Calculated properties

Formula	Symmetry	Case	measured	Theory	Remark	Result
CsCl-type RhIn	Pm-3m	-	volume 16.32 Å³/atom (diffraction)	SevenNet-l3i5 (machine-learned potential)	-	volume 17 Å³/atom
LaScHf$_{2}$O$_{7}$	C2	under uniaxial strain of +1.6% in the [010] direction, other dimensions fixed	-	PBE	-	calculated band gap 4.4 eV
Ge$_{2}$Si	Pmn2$_{1}$	-1.5% uniaxial strain parallel to [001]	-	HSE06	doubtful: the step to a band edge, which was taken from another method's bands, may not hold here	calculated smallest direct gap 0.927 eV
MgTe	F-43m	-	band gap 3.6 eV	HSEsol	-	calculated band gap 3.0 eV
Cu3Au-type MnNi$_{3}$	-	-	volume 11.60 Å³/atom (diffraction)	PBE	-	volume 11 Å³/atom
Ti$_{3}$Cu$_{2}$Ag	Pmmn	-	-	MACE-MPA-0 (machine-learned potential)	-	energy of formation -0.1 eV/atom
BaSnN$_{2}$C$_{2}$S$_{2}$Cl$_{2}$	Pm	(001) plane strained biaxially by -1.6%	-	PBEsol	-	mean electron mass 0.86 m_e
Sr$_{2}$HfZrO$_{6}$	Amm2	at p = 12 GPa	-	PBE	-	longest distance from Zr to its first shell of neighbours 2.048 Å; change in volume -6.609 %
paraelectric LiNbO$_{3}$	-	at p = 3 GPa	-	LDA	-	mean electron mass 0.58 m_e
Hf$_{2}$N$_{2}$S	P$\bar{3}$m1	-	-	HSE06	-	calculated band gap 1.5 eV
Hf3SnO8	Pm-3m	-	-	HSE06@PBE	-	calculated band gap 2.2 eV
ordered Sn$_{0.25}$Si$_{0.75}$O$_{2}$	C2/m	(100) plane strained biaxially by +1%	-	PBE	-	hole mass (harmonic mean over directions) 1.381 m_e; energy relative to the unstrained cell 2.523 meV/atom; mean in-plane stress, positive in tension 4.739 GPa
ordered NiSi$_{0.25}$Ge$_{0.75}$	Pm	(001) plane strained biaxially by -2%	-	PBE	-	calculated band gap 0.0 eV
BaSrTi$_{2}$O$_{6}$	Fm$\bar{3}$m	-	BaSrTi2O6 (alloy, Pm-3m): smallest direct gap 3.96 eV (film, optical transmittance)	HSE06	-	calculated smallest direct gap 3.315 eV
MoS$_{2}$	-	freestanding sheet, uniaxial strain ε$_{yy}$ = +1.6%, y in-plane and ⊥ shortest lattice vector	-	PBEsol	-	energy relative to the unstrained cell 2.871 meV/atom; uniaxial stress, positive in tension 2.057 N/m
CaMnSn	P4/nmm	-	-	PBEsol	not the ground state	density of states within about 0.2 eV of the Fermi level 0.784 states/eV per atom; spin polarisation near the Fermi level -19.45 %; largest spin moment on one atom 3.438 μB
Ge$_{4}$SSe$_{2}$Te	Pm	+4.5% uniaxial strain parallel to [010]	-	GLLB-SC	-	hole mass (harmonic mean over directions) 0.341 m_e
C	-	sheet, +1% biaxial strain in its plane	-	GFN1-xTB (tight binding)	-	energy relative to the unstrained cell 7.631 meV/atom; mean in-plane stress, positive in tension 4.565 N/m
Sn$_{2}$GeC	Pmm2	-	-	LDA	-	density of states within about 0.2 eV of the Fermi level 0.317 states/eV per atom; mean Fermi velocity 7.117 10⁵ m/s
Ni$_{6}$Sn$_{2}$BiSb	Pmm2	-	-	PBEsol	-	volume 16 Å³/atom
ZrNbN$_{2}$	R$\bar{3}$m	-	-	PET-MAD-S 1.6 (machine-learned potential)	-	volume 11 Å³/atom
AlBNP	P$\bar{6}$m2	-	-	rVV10	doubtful: it relaxed to a cell whose proportions differ from the given one's by over 8%	energy of formation -0.6 eV/atom
NbMo	Cmmm	-	-	r²SCAN	-	density of states within about 0.2 eV of the Fermi level 0.611 states/eV per atom; mean Fermi velocity 7.758 10⁵ m/s
CdI$_{2}$	-	freestanding sheet	-	PBEsol	-	mean in-plane Young's modulus of the sheet 24.35 N/m